First-principles data

According to LDA, CsK₂P (Fm3̄m, no. 225) has a volume of 30.6 Å³ per atom.
At the GFN1-xTB (tight binding) level, ordered Sn₀.₆Si₀.₂Ge₀.₂ (R3m, no. 160) shows a volume of 29.1 Å³ per atom.
According to HSE06+D3(BJ), Sb₄Se₂S (R3̄m, no. 166) (under an applied pressure of 1.5 GPa) has a volume of 25.0 Å³ per atom.
Experimentally, unstrained In2O3 (R-3c) has a volume of 12.61 Å³/atom (diffraction). According to PET-OMAD-S+D3(BJ) (machine-learned potential), corundum-type In₂O₃ (R3̄c, no. 167) (+1.5% (112̄0) biaxial strain) has a volume of 12.8 Å³ per atom.